First-principles data

Crystal & System & Theory & Average volume per atom [Å^3/atom] & experiment \\
\hline
hexagonal perovskite Ta$_4$Ba$_5$O$_{15}$ & uniaxial [1$\bar{1}$00] strain of -0.8% & PET-OMat-S (machine-learned potential) & 15 & unstrained Ta4Ba5O15 (P-3m1): volume 14.23 Å³/atom (diffraction) \\